When SrMnCuP2 (space group P3m1) is calculated with r²SCAN, the max. atomic moment is 3.61 μB, the saturation magnetisation μ_0M_s is 0.00 T, the Fermi-level spin polarization magnitude is 0.0 % and the energetic preference for ferromagnetism over the lowest-lying alternative ordering is -15 meV per magnetic atom.
When MnFeO4 (space group Pmn21) is calculated with r2SCAN+U, the max. atomic moment is 3.33 μB, the saturation magnetisation μ_0M_s is 0.00 T and the energetic preference for ferromagnetism over the lowest-lying alternative ordering is -29.7 meV per magnetic atom.
When kotoite-type trinickel diborate is calculated with HSE, the max. atomic moment is 1.73 μB, the saturation magnetisation μ_0M_s is 0.00 T and the energetic preference for ferromagnetism over the lowest-lying alternative ordering is -4 meV per magnetic atom.
We ran r2SCAN+rVV10 on MnUO₄ (manganese monouranate) (space group R-3m, #166) and found that its max. atomic moment is 4.16 μB, its saturation magnetisation μ_0M_s is 0.00 T and its energetic preference for ferromagnetism over the lowest-lying alternative ordering is -8 meV per magnetic atom.
We ran r2SCAN+U+rVV10 on VMn₂NiO₆ (space group P1, #1) and found that its max. atomic moment is 4.01 μB, its saturation magnetisation μ_0M_s is 0.00 T and its energetic preference for ferromagnetism over the lowest-lying alternative ordering is -13 meV per magnetic atom.
When IrCoMnGe (space group F-43m, #216) is calculated with r²SCAN, the max. atomic moment is 3.48 μB, the saturation magnetisation μ_0M_s is 1.12 T, the Fermi-level spin polarization magnitude is 83 % and the energetic preference for ferromagnetism over the lowest-lying alternative ordering is 113 meV per magnetic atom.
We ran r²SCAN on PdMnF₅ (space group P-1, #2) and found that its max. atomic moment is 3.31 μB, its saturation magnetisation μ_0M_s is 0.49 T and its energetic preference for ferromagnetism over the lowest-lying alternative ordering is 4 meV per magnetic atom.
When MnSnO₄H (space group Pc, #7) is calculated with r2SCAN+rVV10 (remark: the magnetic order is undecided), the max. atomic moment is 3.30 μB, the saturation magnetisation μ_0M_s is 0.68 T and the energetic preference for ferromagnetism over the lowest-lying alternative ordering is -0.2 meV per magnetic atom.
We ran r²SCAN on LaAg3(PO4)3 (space group Fm-3c) and found that its max. atomic moment is 0.41 μB, its saturation magnetisation μ_0M_s is 0.00 T and its energetic preference for ferromagnetism over the lowest-lying alternative ordering is -66 meV per magnetic atom.
When CuPdMn₄ (space group P4/mmm, #123) is calculated with r²SCAN, the max. atomic moment is 3.85 μB, the saturation magnetisation μ_0M_s is 0.00 T, the Fermi-level spin polarization magnitude is 0.0 % and the energetic preference for ferromagnetism over the lowest-lying alternative ordering is -293 meV per magnetic atom.
We ran r2SCAN+rVV10 on MoCl₃ (molybdenum(III) chloride) (space group P-1, #2) and found that its max. atomic moment is 1.62 μB, its saturation magnetisation μ_0M_s is 0.00 T and its energetic preference for ferromagnetism over the lowest-lying alternative ordering is -254.9 meV per magnetic atom.
When Co₂Cs₂O₅ (space group P2₁, #4) is calculated with r2SCAN+U, the max. atomic moment is 2.80 μB, the saturation magnetisation μ_0M_s is 0.00 T and the energetic preference for ferromagnetism over the lowest-lying alternative ordering is -404.3 meV per magnetic atom.
We ran r2SCAN+U on CoNaSbO₄ (space group Imma, #74) and found that its max. atomic moment is 2.52 μB, its saturation magnetisation μ_0M_s is 0.00 T and its energetic preference for ferromagnetism over the lowest-lying alternative ordering is -8 meV per magnetic atom.
We ran r²SCAN on V₂MgH₇ (space group I4/mmm, #139) and found that its max. atomic moment is 1.28 μB, its saturation magnetisation μ_0M_s is 0.00 T, its Fermi-level spin polarization magnitude is 0.0 % and its energetic preference for ferromagnetism over the lowest-lying alternative ordering is -222 meV per magnetic atom.
When TcRb₂OBr₄ (space group P4/mmm, #123) is calculated with r2SCAN+rVV10, the max. atomic moment is 1.37 μB, the saturation magnetisation μ_0M_s is 0.00 T and the energetic preference for ferromagnetism over the lowest-lying alternative ordering is -202 meV per magnetic atom.
When ZnMn2O3 (space group I-4m2) is calculated with r²SCAN, the max. atomic moment is 3.87 μB, the saturation magnetisation μ_0M_s is 0.00 T and the energetic preference for ferromagnetism over the lowest-lying alternative ordering is -262 meV per magnetic atom.
When MnTe (manganese monotelluride) (space group P-3m1, #164) is calculated with r2SCAN+rVV10, the max. atomic moment is 4.26 μB, the saturation magnetisation μ_0M_s is 0.00 T and the energetic preference for ferromagnetism over the lowest-lying alternative ordering is -243.7 meV per magnetic atom. Measurements on MnTe (NiAs type, P63/mmc) find an ordered moment of 5 μB (for Mn).
When Mo₃O₃Cl₁₁ (space group P1, #1) is calculated with r2SCAN+U+rVV10 (remark: the magnetic order is undecided), the max. atomic moment is 0.39 μB, the saturation magnetisation μ_0M_s is 0.03 T and the energetic preference for ferromagnetism over the lowest-lying alternative ordering is 0.0 meV per magnetic atom.
When NiCuO₂ (space group P2₁/m, #11) is calculated with r²SCAN, the max. atomic moment is 1.56 μB and the saturation magnetisation μ_0M_s is 0.00 T.
When Ti₂FeO₆ (space group P-42₁m, #113) is calculated with r2SCAN+U (remark: the magnetic order is undecided), the max. atomic moment is 3.39 μB, the saturation magnetisation μ_0M_s is 0.50 T and the energetic preference for ferromagnetism over the lowest-lying alternative ordering is 0.0 meV per magnetic atom.
We ran r²SCAN on HfFeCo4Sn2 (space group R-3m) and found that its max. atomic moment is 3.19 μB, its saturation magnetisation μ_0M_s is 0.82 T, its Fermi-level spin polarization magnitude is 100 % and its energetic preference for ferromagnetism over the lowest-lying alternative ordering is 46 meV per magnetic atom.
When ThCo₂SrO₆ (space group P1, #1) is calculated with r2SCANh, the max. atomic moment is 2.95 μB, the saturation magnetisation μ_0M_s is 0.00 T and the energetic preference for ferromagnetism over the lowest-lying alternative ordering is -14 meV per magnetic atom.
We ran r²SCAN on AlMnAu₂ (space group Cmmm, #65) and found that its max. atomic moment is 4.20 μB, its saturation magnetisation μ_0M_s is 0.00 T, its Fermi-level spin polarization magnitude is 0.0 % and its energetic preference for ferromagnetism over the lowest-lying alternative ordering is -37 meV per magnetic atom. In the lab, AlMnAu2 (Fm-3m) shows a saturation magnetisation of 0.406 T (0 K).
When Mn₃BaLiN₃ (space group P4/nmm, #129) is calculated with r²SCAN, the max. atomic moment is 3.32 μB, the saturation magnetisation μ_0M_s is 0.00 T and the energetic preference for ferromagnetism over the lowest-lying alternative ordering is -695 meV per magnetic atom.
When Ni2FeSbO6 (space group R3) is calculated with HSE, the max. atomic moment is 3.99 μB, the saturation magnetisation μ_0M_s is 0.56 T and the energetic preference for ferromagnetism over the lowest-lying alternative ordering is -37 meV per magnetic atom.
We ran r²SCAN on TaEuO₂N (space group P4/mmm, #123) and found that its max. atomic moment is 6.73 μB, its saturation magnetisation μ_0M_s is 0.00 T, its Fermi-level spin polarization magnitude is 0.0 % and its energetic preference for ferromagnetism over the lowest-lying alternative ordering is -7 meV per magnetic atom.
When LaMnO3 (space group P21/c) is calculated with r2SCAN+U, the max. atomic moment is 3.46 μB, the saturation magnetisation μ_0M_s is 0.77 T and the energetic preference for ferromagnetism over the lowest-lying alternative ordering is 25 meV per magnetic atom. In the lab, LaMnO3 (Pnma) shows an ordered moment of 3.7 μB (for Mn).
When CoBr2 (space group I-42d) is calculated with r2SCAN+U+rVV10, the max. atomic moment is 2.59 μB, the saturation magnetisation μ_0M_s is 0.00 T and the energetic preference for ferromagnetism over the lowest-lying alternative ordering is -26 meV per magnetic atom. Experiment gives CoBr2 (hexagonal, P-3m1) an ordered moment of 2.8 μB (for Co, neutron diffraction).
When WNb₃O₈ (space group P1, #1) is calculated with r²SCAN, the max. atomic moment is 0.13 μB, the saturation magnetisation μ_0M_s is 0.05 T, the Fermi-level spin polarization magnitude is 30 % and the energetic preference for ferromagnetism over the lowest-lying alternative ordering is 4 meV per magnetic atom.
We ran r2SCAN+U on MnO₂ (manganese(IV) oxide) (space group P-31m, #162) and found that its max. atomic moment is 2.58 μB, its saturation magnetisation μ_0M_s is 0.00 T and its energetic preference for ferromagnetism over the lowest-lying alternative ordering is -29 meV per magnetic atom. When MnO2 (P42/mnm) is measured, the ordered moment is 2.34 μB (for Mn).
When Mn₄KO₈ (space group C2/m, #12) is calculated with r2SCAN+U (remark: the magnetic order is undecided), the max. atomic moment is 3.32 μB, the saturation magnetisation μ_0M_s is 0.31 T and the energetic preference for ferromagnetism over the lowest-lying alternative ordering is -6 meV per magnetic atom.
We ran r²SCAN on PdCuCsF₆ (space group Imma, #74) and found that its max. atomic moment is 0.99 μB, its saturation magnetisation μ_0M_s is 0.00 T, its Fermi-level spin polarization magnitude is 100 % and its energetic preference for ferromagnetism over the lowest-lying alternative ordering is -104 meV per magnetic atom.